Simulation summary

r2SCAN meta-GGA predicts that BaAu5 in P6/mmm (remark: doubtful) has a N(E) within ~0.4 eV of E_F of 0.342 states/eV per atom.
PET-OMat-S (machine-learned potential) gives the (010) surface of NaCoF4 in Cmmm (7.1 Å film) a surface formation energy of 0.2 J/m2.
PW91 gives RuRhAl2(110) surface in P4/mmm (8.4-Å-thick slab) a WF of 4.7 eV.
GGA-PBEsol gives W2Mo(110) surface in Cmme (6.4-Å-thick slab) a N(E) within ~0.2 eV of E_F of 0.983 states/eV per atom.
r2SCAN meta-GGA predicts that a neutral lithium-on-silver antisite in Li2AgIn2 in R3m (cell size N_atoms = 35) has a N(E) within ~0.4 eV of E_F of 0.200 states/eV per atom.
GGA-PBE predicts that the (0001) surface of Pt2Al3 in P-3m1 (15.7 Å film) has a WF of 4.2 eV.
DFT-LDA predicts that a two-dimensional crystal of FeSe in P4/nmm (number of layers: 1) (remark: doubtful: it includes the strain energy of another functional's geometry) has a formation enthalpy of -0.3 eV/atom.
As measured, Bi2S3 (Pnma) has a formation enthalpy of -143.1 kJ/mol, or -0.2966 eV/atom (298 K, tabulated standard enthalpy of formation). PET-OMAD-S+D3(BJ) (machine-learned potential) gives Bi2S3 in R-3m a formation enthalpy of -0.5 eV/atom.
revTPSS predicts that WMoS3O in Amm2 (remark: doubtful: it includes the strain energy of another functional's geometry) has a formation enthalpy of -0.6 eV/atom.
PET-OMAD-S (machine-learned potential) predicts that ordered InSb0.875As0.125 in Fmm2 has a formation enthalpy of -0.1 eV/atom.
r2SCAN+D4 predicts that CaMg3F8 in Pm-3m (remark: doubtful: it includes the strain energy of another functional's geometry) has an energy of mixing ΔE_mix (reference states: CaF2 and MgF2, both in space group Fm-3m) of 44.84 meV per atom.
GGA-PBE gives FePtNi2(11-20) surface in P-6m2 (5.3-Å-thick slab) a WF of 4.6 eV.
HSE06@PBE predicts that a neutral tantalum vacancy (site 1 of 2) in ordered Na0.5Li0.5TaO3 in R3 (cell size N_atoms = 40) (remark: doubtful) has a calculated widest gap in the density of states around E_F of 2.867 eV.
PW91 predicts that SiTeS in I212121 has a volume of 29 Å³ per atom.
GGA-PBE predicts that the (010) surface of NiAl2 in P21/m (4.2 Å film) has a mean nearest-neighbour (NN) spacing of 2.501 angstrom, a distance between the top and bottom atomic planes of the slab of 3.054 angstrom and a min. internuclear distance of 2.401 angstrom.
PET-MAD-S 1.6 (machine-learned potential) gives L12 YAl3 in Pm-3m a longitudinal wave velocity of the polycrystalline aggregate of 6.360 km s⁻¹, an aggregate shear-wave velocity V_S of 4.018 km s⁻¹ and a θ_D from the mean sound velocity of 491.6 K.